{"compound": "orthorhombic strontium magnesium germanide (Sr3MgGe2)", "space_group": "Ibam, No. 72", "system": "(121) surface plane, terminated by Sr over Sr and SrMg", "method": "DFT (r2SCAN)", "calculated energy gap at the surface [eV]": 0.48}
{"compound": "brannerite CdV2O6", "system": "native O interstitial (O_{i})", "method": "r2SCAN with HSE06 band edges", "emission linewidth at room temperature for electron capture by the +1 charge state [eV]": 0.70}
{"compound": "monoclinic CoAs2", "system": "(100) surface plane, terminated by As over Co, from the bulk band edges", "method": "hybrid DFT (HSE06)", "electron affinity [eV]": 5.08}
{"compound": "WO(SO4)2", "space_group": "P21/c", "system": "(100) surface, ending in O over O", "method": "r2SCAN+rVV10", "calculated energy gap at the surface [eV]": 4.23}
{"compound": "tetragonal scheelite BiVO4", "space_group": "I41/a, No. 88", "system": "native Bi interstitial (Bi_{i})", "method": "r2SCAN with HSE06 band edges", "E_ZPL (hole capture, initial charge +2) [eV]": 2.56, "Franck-Condon shift dFC for capture of a hole by a center of charge +2 [eV]": 0.81, "mean phonon energy of the q → q + 1 hole-capture transition with q = +2 [meV]": 74, "lower limit of the Huang-Rhys parameter for hole capture at q = +2": 10.9, "classical barrier ΔEb for non-radiative hole capture in the +2 charge state [eV]": 0.95, "emission peak energy for radiative hole capture in charge state +2 [eV]": 1.76}
{"compound": "orthorhombic InSb(P2O7)2", "space_group": "Pna21, No. 33", "system": "(010) surface plane, terminated by O over O and PO", "method": "DFT (r2SCAN)", "out-of-plane displacement of outer oxygen atoms (positive away from the slab centre) [Å]": 0.12}
{"compound": "PbFCl-type NdSF", "system": "native S interstitial (S_{i})", "method": "r2SCAN with HSE06 band edges", "emission linewidth at room temperature for electron capture by the +1 charge state [eV]": 0.43}
{"compound": "Lu2Ru0.5Sn1.5O7", "space_group": "Fd-3m", "system": "random alloy", "method": "DFT (r2SCAN)", "heat of formation [eV atom⁻¹]": -2.69}
{"compound": "2H-YCuO2", "space_group": "P63/mmc, No. 194", "system": "O-site Cl (Cl_{O})", "method": "r2SCAN with HSE06 band edges", "unpaired electron count at charge +1": 0.00, "unpaired electron count at charge 0": 1, "unpaired electron count at charge -1": 0.00}
{"compound": "wurtzite AlN", "system": "Si-N pair (Si_{Al}–N_{i})", "method": "hybrid DFT (HSE06)", "net spin moment at charge +2 [μB]": 2, "net spin moment at charge +1 [μB]": 1, "net spin moment at charge 0 [μB]": 0}
{"compound": "LiNb0.375Ta0.625O3", "space_group": "R3c", "system": "random alloy", "method": "hybrid DFT (HSE06)", "calculated VBM–CBM gap [eV]": 5.14}
{"compound": "CaV0.125Zr0.875O3", "space_group": "Pnma, No. 62", "system": "random solid solution", "method": "r2SCAN+U", "mean nearest-neighbour V–O distance [Å]": 1.98, "mean nearest-neighbour Zr–O distance [Å]": 2.10}
{"compound": "BeGeN2", "space_group": "Pna21", "system": "O on N's site, site 4a at 0.07 0.12 0.37, in equilibrium with the phases into which the crystal would decompose", "method": "r2SCAN with HSE06 band edges", "formation energy for EF in the middle of the band gap [eV]": 1.99}
{"compound": "α-Al2O3", "space_group": "R-3c, No. 167", "system": "Ca-Cu pair (Ca_{Al}–Cu_{i})", "method": "DFT (r2SCAN)", "metastable acceptor ionization energy (0/-) [eV]": 6.95}
{"compound": "orthorhombic cesium erbium cadmium telluride (CsErCdTe3)", "space_group": "Cmcm, No. 63", "system": "Cd-on-Cs antisite (Cd_{Cs})", "method": "hybrid DFT (HSE06)", "remark": "4f levels left out", "(+/0) thermodynamic transition level above the valence band edge [eV]": 0.71, "donor ionization energy (+/0) [eV]": 1.48, "acceptor ionization energy (0/-) [eV]": 0.96, "(0/-) thermodynamic transition level below the conduction band edge [eV]": 1.23}
{"compound": "monoclinic lanthanum yttrium sulfide (LaYS3)", "space_group": "P21/m, No. 11", "method": "DFT (r2SCAN)", "calculated VBM–CBM gap [eV]": 1.11, "lab value": "band gap = 2.0 eV (at an unstated temperature)"}